[PBE] BaTi2O5 (C2/m, No. 12), (001) biaxial strain, ε = +1.5%: hole effective mass (harmonic mean over directions) = 3.096 mₑ, strain energy = 3.791 meV atom⁻¹, direction-averaged in-plane stress σ_ip (positive for tension) = 3.203 GPa
[PBEsol] MnP-type FeP (remark: not the ground state): mean atomic volume = 10.9 Å³ per atom [experimental value: volume = 11.80 Å³/atom (diffraction)]
[PBE] Li3In2 (P-3m1): formation energy from the elements = -0.18 eV/atom [experimental value: Li3In2 (R-3m): formation enthalpy = -130.5 kJ/mol (298 K, solution calorimetry in liquid tin)]
[LDA] beta-GaS, (0001) biaxial strain, ε = +1.5%: frequency of the lowest Γ-point optical mode (negative values denote imaginary frequencies) = 21.25 cm-1
[r2SCAN] HfSi5N8 (Pm, No. 6) (remark: doubtful): electron effective mass m* = 1.43 mₑ
[PBEsol] InGa5N6 (Cm, No. 8): mean atomic volume = 12.0 Å³ per atom
[PBEsol] Nb2CPb (P63/mmc): frequency of the lowest Γ-point optical mode (negative values denote imaginary frequencies) = 51.18 cm-1
[LDA] PtS2 (P-3m1, No. 164), (0001) biaxial strain, ε = -1%: strain energy = 2.665 meV atom⁻¹, direction-averaged in-plane stress σ_ip (positive for tension) = -2.559 GPa
[PBE] Pt6TiSi2 (P-6, No. 174), pressure: 9 GPa: density of states within about 0.2 eV of the Fermi energy = 0.219 states/eV per atom
[GFN1-xTB (tight binding)] GeSi4 (C2/m), +3% uniaxial strain along [010] (remark: doubtful: the gap is so narrow that the bands may be inverted): electron effective mass m* = 0.39 mₑ
[optB86b-vdW] WS2 (P63/mmc, No. 194), (0001) biaxial strain, ε = +1.2% (remark: without LO-TO splitting): top zone-centre optical mode = 427 cm-1 [experimental value: WS2 (P63/mmc): highest zone-centre phonon = 438 cm⁻¹ (at 300 K, by infrared reflectance, on a pressed pellet)]
[PBE+D3(BJ)] Al2SeS (P63mc): frequency of the lowest Γ-point optical mode (negative values denote imaginary frequencies) = 23.56 cm-1, average high-frequency dielectric constant = 6.358, directionally averaged long-wavelength refractive index = 2.521, double refraction (n_e − n_o) = -0.335